Calculated properties

At the HSE06 level, K2TlBiCl6 (space group #4) shows a computed electronic band gap of 4.81 eV. At the HSE06 level, thallium pertechnetate (space group #141) shows a computed electronic band gap of 3.27 eV. According to HSE06, potassium ozonide (space group #44) has a computed electronic band gap of 3.35 eV. According to HSE06, Li2MgAl2Te5 (space group #20) has a computed electronic band gap of 3.21 eV. Experiment gives CdAl2Se4 (I-4) a band gap of 2.95 eV (single crystal, 295 K, transmittance and reflectance). At the HSEsol level, defect chalcopyrite cadmium aluminum selenide shows a computed electronic band gap of 3.07 eV. According to r2SCAN, ZnCo4O5 (space group I-4) has a computed electronic band gap of 0.49 eV. At the r2SCANh level, Ra2ZrTiO6 (space group #99) shows a computed electronic band gap of 3.71 eV. According to HSE06, Cs2TlCuF6 (space group #225) has a computed electronic band gap of 2.33 eV. Measurements on SnS2 (CdI2 type, berndtite, P-3m1) find a band gap of 2.2 eV. At the PBE level, tin disulfide (space group #122) (no spin) shows a computed electronic band gap of 1.90 eV. At the PBE level, KCr2O4 (space group #12) shows a computed electronic band gap of 0.00 eV. According to HSE06, Tl2HgSnTe4 (space group #121) has a computed electronic band gap of 0.76 eV. According to r2SCAN+rVV10, Cs2NaEuBr6 (space group Fm-3m) has a computed electronic band gap of 0.29 eV.